Compound; Space group; Case; Method; Volume per atom [Å3/atom]; expt.
In1 Lu1 O8 V2; I-4m2, No. 119; -; LDA+U; 12.0; -
Be1 Mg2 Se1 Te3 Zn1; Amm2, No. 38; -; PET-MAD-S 1.6 (machine-learned potential); 27.8; -
Mg1 Na2 Sb2 Zn1; P-4m2, No. 115; -; HSE; 26.5; -
Mo1 N1 Ti1; Imma, No. 74; -; GAM; 12.1; -
Ca1 Ge1 Mg1; P6_3/mmc, No. 194; -; SevenNet-0 (machine-learned potential); 23.3; -
Cd4 Mg2 S1 Se4 Te1; C2/m, No. 12; biaxially strained by -1.5% in the (001) plane; HSE; 22.2; -
Al1 Ca1 Sb1; I4/mmm, No. 139; -; PET-OMAD-S (machine-learned potential); 24.3; -
Cu3Au-type ZrIr3; -; -; r²SCAN+rVV10; 15.4; volume = 15.33 Å³/atom (diffraction)
Cr1 Ir3 Mn3 V1; P-6m2, No. 187; uniaxial [11-20] strain of -2%; GGA-PBEsol; 12.2; -
Ca2 O4 Ti1; I4/mmm, No. 139; -; M06-SX; 12.5; -
Cs1 Rb1 S4 Sc2; P-6m2, No. 187; -; PET-MAD-S 1.6 (machine-learned potential); 25.1; -
As1 Nb1 P1 Ta1; Pmm2, No. 25; biaxially strained by -1% in the (001) plane; HSE12s; 16.2; -
Mg1 Se3 Te2 Zn4; R3m, No. 160; -; PET-MAD-S 1.6 (machine-learned potential); 25.8; -
Ca1 Cu2 Ge1 Se4; I-42m, No. 121; -; r²SCAN; 24.0; -
CdHg3Te2Se2; C2; -; PET-OMat-S (machine-learned potential); 33.6; -
Cd3 Pb1 Se4; R3m, No. 160; -; SevenNet-0 (machine-learned potential); 32.1; -
Ta1 Ti1 W2; Pm, No. 6; -; HSE; 16.4; -
Cd6 Se1 Te5; Cm, No. 8; -; PET-OMat-S (machine-learned potential); 35.2; -
Ag1 Au1 O2 Pb1; C2/c, No. 15; -; GGA-PBEsol; 17.2; -
C1 Nb1; Amm2, No. 38; -; MACE-MPA-0 (machine-learned potential); 11.8; C1 Nb1 (Fm-3m): volume = 11.16 Å³/atom (diffraction)
YNiGa; P-6m2; -; optPBE-vdW; 19.0; -
Hf1 In2 Zn1; P4/mmm, No. 123; -; r²SCAN; 19.7; -
Cu1 Ga2 S4; I-4, No. 82; -; LDA; 18.9; -
Al5 As6 Ga1; C222, No. 21; -; rev-vdW-DF2; 23.6; -
Cd1 Hg1 S3 Zn1; Cm, No. 8; -; PET-OMat-S (machine-learned potential); 24.2; -
Li2TeI6; R-3; -; rVV10; 34.9; -
Au1 C1 Ta1 Ti1; R3m, No. 160; -; GGA-PBEsol; 14.0; -
SrAuP; P-6m2; -; PET-MAD-S 1.6 (machine-learned potential); 23.2; -
Ca1 Ge1 Pd1 Ru1 Si1; C222_1, No. 20; -; r²SCAN; 17.5; -
Ca1 F1 La1 S2; P4/nmm, No. 129; -; HISS+SOC; 22.8; -
rock-salt ZrN; Fm-3m; +1.6% biaxial strain in the (110) plane; LDA; 11.8; unstrained ZrN (Fm-3m): volume = 11.99 Å³/atom (diffraction)
Pb3 Se4 Sn1; P4/mmm, No. 123; -; MACE-MPA-0 (machine-learned potential); 29.6; -